Simulation summary

r2SCAN+rVV10 run on Cd4TeSe2S [I-42m] finished: density = 5.51 g/cc, E_hull (compound itself excluded from the hull) = 11 meV per atom, energy of cohesion = 2.70 eV atom⁻¹
DFT (r2SCAN) run on Ti4LaS8 [R-3m] finished: enthalpy of formation = -1.77 eV atom⁻¹
DFT (r2SCAN) run on Pt2In [I41/amd] finished: average volume per atom = 16.7 Å^3/atom
r2SCANh run on W3Ba2O10 [C2/m] finished: density = 8.12 g/cc, E_hull (compound itself excluded from the hull) = 57 meV per atom
r2SCAN+rVV10 run on Ca2Pd3 [R-3m], (10-17) surface finished: vacuum work function = 2.83 eV
Boltzmann equation in PBEsol run on Tl2MgSnTe4 [I-42m], temperature: 300 finished: mean relative phonon linewidth at 300 K (BTE, PBEsol) = 8.06 %
DFT (r2SCAN) run on CdBeSi2P4 [I-4] finished: density = 3.31 g/cc, E_hull (compound itself excluded from the hull) = 47 meV per atom, energy of cohesion = 3.80 eV atom⁻¹
r2SCAN, from the optical spectrum run on OsTi5 [C2/m] finished: conduction-electron plasma energy = 3.00 eV
r2SCAN+rVV10 run on Sn4TiO10 [P-1] finished: modulus of elasticity in shear = 102 GPa, Young's modulus = 264 GPa
DFT (r2SCAN) run on Co7Fe [Fm-3m] finished: average volume per atom = 11.0 Å^3/atom
DFT (r2SCAN) run on HgMgGe2P4 [I-4] finished: density = 4.62 g/cc, E_hull (compound itself excluded from the hull) = 41 meV per atom, energy of cohesion = 3.14 eV atom⁻¹
DFT (r2SCAN) run on MoTa2Ti [F-43m] finished: density = 12.38 g/cc, energy of cohesion = 6.55 eV atom⁻¹, DOS at EF = 1.48 per eV per atom
DFT (r2SCAN) run on TiAs2 [Pnnm] finished: r2SCAN product λ⟨ω²⟩ of EPC constant and mean square phonon frequency = 107 meV², electron-phonon-coupling-weighted log-average phonon energy = 20.1 meV
DFT (r2SCAN) run on Al2GeTe [I-42d] finished: EPC constant λ at a p-type doping level of 0.1 holes/atom (r2SCAN) = 0.61, Allen–Dynes log-average phonon frequency (0.1 holes/atom, r2SCAN) = 13.3 meV, superconducting Tc from an anisotropic r2SCAN calculation at a hole concentration of 0.1 per atom = 3.0 K, superconducting Tc at 0.1 holes/atom (r2SCAN) = 3.0 K
a learned potential run on cubic Laves phase W2Hf, pair: Hf W finished: lowest two-atom swap energy from a machine-learned potential (MLIP-relaxed cells, no DFT relaxation) = 2.37 eV, lowest alternative site-ordering energy with the crystal as zero, by MLIP on cells optimised with the MLIP and not DFT (smallest cells, or any cell when clearly below zero) = 350 meV per atom
hybrid DFT (HSE06) run on α-hafnium(IV) fluoride finished: HSE06 BTE lattice thermal conductivity κL in the best-conducting direction at 300 K = 7.41 W m⁻¹ K⁻¹
r2SCAN+rVV10 run on LaSb3S6 [P2_1/m] finished: modulus of elasticity in shear = 18 GPa, Young's modulus = 46 GPa
the Boltzmann equation for a metal (on r2SCAN's electron-phonon coupling, with PBEsol's spin-orbit correction) run on InNi4Sb [Cmcm] finished: r2SCAN electron mean free path at 300 K, including any spin-orbit correction = 8.0 nm, resistivity due to electron-phonon scattering at 300 K = 25.01 μΩ·cm, ρ(300 K) for 8 nm × 8 nm wire (r2SCAN, SOC-corrected where applicable) = 32.3 μΩ·cm, r2SCAN Drude scattering time τ of electrons at 300 K, including any SOC correction = 19.5 fs, maximum-to-minimum directional resistivity ratio from r2SCAN with any spin-orbit coupling correction = 1.86, phonon-limited resistivity at 300 K along the most conductive direction (r2SCAN, with any spin-orbit correction) = 21.15 μΩ·cm
r2SCAN+rVV10 run on ordered Mg0.5Cd0.5Se [Pna2_1] finished: density = 4.50 g/cc, E_hull (compound itself excluded from the hull) = 11 meV per atom, energy of cohesion = 3.23 eV atom⁻¹
DFT (r2SCAN) run on strontium hydroxide iodide (Sr(OH)I) [Pnma] finished: energy of the next band above the CBM at the same k-point, relative to the CBM = 0.43 eV, smallest energy separation to the next band among states near the valence band maximum = 0.00 eV, minimum eigenvalue of the hole effective-mass tensor = 0.41 m0, highest hole effective mass in any crystal direction = 10.13 m0, magnitude of the exchange splitting of the valence band edge = 0.00 eV, energy separation to the next band at the valence band maximum = 0.07 eV
Boltzmann equation in r2SCAN+rVV10 run on ScY2N3 [P-3m1] finished: off-diagonal fraction κOD/κL at 300 K (BTE, r2SCAN) = 3.00 %, highest-to-lowest directional ratio of lattice thermal conductivity κl at 300 K obtained by solving the BTE with r2SCAN force constants = 1.07, r2SCAN BTE phonon thermal conductivity κph in the direction of poorest heat conduction at 300 K = 12.79 W m⁻¹ K⁻¹, average phonon broadening relative to mode frequency at 300 K from the BTE with the r2SCAN functional = 1.90 %, direction-averaged lattice contribution to the thermal conductivity at 300 K from Boltzmann transport theory at the r2SCAN level = 13.35 W m⁻¹ K⁻¹
Meep, on r2SCAN run on Sn2FeZr6 [P-62m] finished: dense L/S contrast of the mask = 93.9 %, two-pitch best-focus delta of the mask = 8.3 nm
r2SCANh run on LuTiTaO6 [P21/c] (remark: without LO-TO splitting) finished: top zone-centre optical mode = 878 1/cm
an independent-particle absorption spectrum with spin-orbit coupling (r2SCAN, with G0W0's shift) run on NaK2As [P6_3/mmc], gap: G0W0, wavelength: 589, thickness: 500 finished: calculated absorption onset relative to the band gap with spin–orbit coupling = 0.23 eV, refractive index at 589 nm including spin-orbit coupling = 2.79, birefringence at 589 nm with SOC = 0.100
r2SCAN+rVV10 run on Nb6Mg4O19 [I23] finished: enthalpy of formation = -2.83 eV atom⁻¹
DFT (r2SCAN) run on Ba6ZrS8 [Fm-3m] finished: net magnetic moment μ = 0.00 μB per atom
DFT (r2SCAN) run on Sc5GeSe5 [C2/m] finished: net magnetic moment μ = 0.00 μB per atom
r2SCANh run on MgAg2SiTe4 [I-4] finished: net magnetic moment μ = 0.00 μB per atom
DFT (r2SCAN) run on ZnInGaSe4 [I-4], (102) surface finished: E_surf = 0.51 J m⁻²
hybrid DFT (HSE06) run on Au2BaS2 [I4_1/amd] finished: calculated minimum vertical gap between the valence and conduction bands = 2.49 eV [experimental value: optical gap 2.49 eV (at an unstated temperature)]
DFT (r2SCAN) run on V2MnO5 [Cmcm], (010) face finished: E_surf = 0.77 J m⁻²
hybrid DFT (HSE06) run on CaS [F-43m] finished: calculated minimum vertical gap between the valence and conduction bands = 4.76 eV [experimental value: CaS (Fm-3m): smallest direct gap 5.3 eV]